Computed values

Within optB88-vdW, infinite-layer SrFeO2 (NM calculation) is found to have an average volume per atom of 12.9 Å3/atom. Measurements on SrFeO2 (P4/mmm) find a volume of 13.84 Å³/atom (diffraction). Within PBE, Al1 Cu1 Rh1 (Pmmm) (at the lattice parameters of CoCuAl) is found to have an electronic density of states near the Fermi level (within about 0.2 eV) of 0.791 states/eV per atom. ordered Hf0.25Ti0.75O2 (C2/m) was studied in r²SCAN (remark: doubtful: it includes the strain energy of another functional's geometry), where its E_form equals -3.41 eV per atom. Within PBE, Co1 Sb2 Ti4 (I4/mcm) is found to have a lattice parameter a of 10.34 Å and a cell length c of 4.837 Å.